RPBE gives NaOsO3 (Pnma) a single-crystal elastic constant C33 of 246 GPa, a single-crystal elastic constant C44 of 67.9 GPa and a single-crystal elastic constant C66 of 70.2 GPa.
SCAN gives CdSb (Pbca) a single-crystal elastic constant C33 of 76.3 GPa, a single-crystal elastic constant C44 of 14.4 GPa and a single-crystal elastic constant C66 of 21.7 GPa.
r²SCANh predicts that YAl<sub>2</sub> (Fd-3m, No. 227) has a single-crystal elastic constant C33 of 194 GPa, a single-crystal elastic constant C44 of 65.3 GPa and a single-crystal elastic constant C66 of 65.3 GPa.
r²SCAN+rVV10 gives MnAl<sub>2</sub>O<sub>4</sub> spinel a single-crystal elastic constant C33 of 280 GPa, a single-crystal elastic constant C44 of 104 GPa and a single-crystal elastic constant C66 of 104 GPa. In experiments on MnAl2O4 (Fd-3m), the C44 is 124.9 GPa (single crystal, Brillouin scattering).
BEEF-vdW gives RuB2-type OsB<sub>2</sub> a single-crystal elastic constant C33 of 745 GPa, a single-crystal elastic constant C44 of 199 GPa and a single-crystal elastic constant C66 of 191 GPa.
PBE0 gives AlB2-type TaB2 (P6/mmm) a single-crystal elastic constant C33 of 497 GPa, a single-crystal elastic constant C44 of 226 GPa and a single-crystal elastic constant C66 of 261 GPa.
r²SCAN0 predicts that B2 NiAl (Pm-3m, No. 221) has a single-crystal elastic constant C33 of 273 GPa, a single-crystal elastic constant C44 of 128 GPa and a single-crystal elastic constant C66 of 128 GPa. Experimentally, NiAl (Pm-3m) has a C44 of 116.8 GPa (single crystal).
HSE06+D3 predicts that SmScO3 (Pnma) has a single-crystal elastic constant C33 of 312 GPa, a single-crystal elastic constant C44 of 93.7 GPa and a single-crystal elastic constant C66 of 115 GPa.
B3LYP gives CdCr<sub>2</sub>Se<sub>4</sub> spinel a single-crystal elastic constant C33 of 92.4 GPa, a single-crystal elastic constant C44 of 38.2 GPa and a single-crystal elastic constant C66 of 38.2 GPa.
optB86b-vdW gives alpha-CsCl a single-crystal elastic constant C33 of 38.9 GPa, a single-crystal elastic constant C44 of 10.8 GPa and a single-crystal elastic constant C66 of 10.8 GPa. When it is measured, the C44 is 8.08 GPa (single crystal, 300 K).
rVV10 gives Rb<sub>2</sub>CuCl<sub>4</sub> (Cmce, No. 64) a single-crystal elastic constant C33 of 32.2 GPa, a single-crystal elastic constant C44 of 14.7 GPa and a single-crystal elastic constant C66 of 4.1 GPa.
vdW-DF2 gives alpha-Ti a single-crystal elastic constant C33 of 174 GPa, a single-crystal elastic constant C44 of 38.5 GPa and a single-crystal elastic constant C66 of 44.9 GPa. As measured, it has a C33 of 180.7 GPa (single crystal, 300 K), a C44 of 46.5 GPa (α (hcp), single crystal, 298 K) and a C66 of 35 GPa (hcp).
LAK gives aluminate sodalite Ca<sub>4</sub>Al<sub>6</sub>WO<sub>16</sub> (I-43m, No. 217) a single-crystal elastic constant C33 of 117 GPa, a single-crystal elastic constant C44 of 57.9 GPa and a single-crystal elastic constant C66 of 57.9 GPa.
vdW-DF3-opt2 gives rock-salt HfN (Fm-3m, No. 225) a single-crystal elastic constant C33 of 628 GPa, a single-crystal elastic constant C44 of 116 GPa and a single-crystal elastic constant C66 of 116 GPa. When it is measured, the C44 is 150 GPa (295 K, neutron scattering).
r²SCAN0 gives fluorite-type SrCl2 (Fm-3m) a single-crystal elastic constant C33 of 75.5 GPa, a single-crystal elastic constant C44 of 10.3 GPa and a single-crystal elastic constant C66 of 10.3 GPa. Measurements on it find a C44 of 9.72 GPa (195 K, ultrasonic pulse echo).
RPBE predicts that WB<sub>4</sub> (P6<sub>3</sub>/mmc, No. 194) has a single-crystal elastic constant C33 of 944 GPa, a single-crystal elastic constant C44 of 150 GPa and a single-crystal elastic constant C66 of 212 GPa.
MS2 gives dioptase (CuSiO<sub>3</sub>·H<sub>2</sub>O) a single-crystal elastic constant C33 of 169 GPa, a single-crystal elastic constant C44 of 42.5 GPa and a single-crystal elastic constant C66 of 42.1 GPa.
r²SCAN+D4 gives dimorphite (As<sub>4</sub>S<sub>3</sub>) a single-crystal elastic constant C33 of 14.1 GPa, a single-crystal elastic constant C44 of 7.8 GPa and a single-crystal elastic constant C66 of 7.3 GPa.
PBE0 predicts that β-PbF<sub>2</sub> has a single-crystal elastic constant C33 of 110 GPa, a single-crystal elastic constant C44 of 22.9 GPa and a single-crystal elastic constant C66 of 22.9 GPa. In the lab, it shows a C44 of 24.54 GPa (cubic, single crystal, 300 K).
rev-vdW-DF2 gives zinc-blende CdSe (F-43m) a single-crystal elastic constant C33 of 58.4 GPa, a single-crystal elastic constant C44 of 20.7 GPa and a single-crystal elastic constant C66 of 20.7 GPa.
AM05 predicts that RhSb3 (Im-3) has a single-crystal elastic constant C33 of 192 GPa, a single-crystal elastic constant C44 of 49.0 GPa and a single-crystal elastic constant C66 of 49.0 GPa.
optB88-vdW gives NaCl-type BaSe a single-crystal elastic constant C33 of 92.0 GPa, a single-crystal elastic constant C44 of 15.2 GPa and a single-crystal elastic constant C66 of 15.2 GPa.
HSE06+D3 predicts that PdH (Fm-3m) has a single-crystal elastic constant C33 of 260 GPa, a single-crystal elastic constant C44 of 80.9 GPa and a single-crystal elastic constant C66 of 80.9 GPa.
vdW-DF-cx predicts that xenotime HoPO<sub>4</sub> has a single-crystal elastic constant C33 of 375 GPa, a single-crystal elastic constant C44 of 77.7 GPa and a single-crystal elastic constant C66 of 17.7 GPa.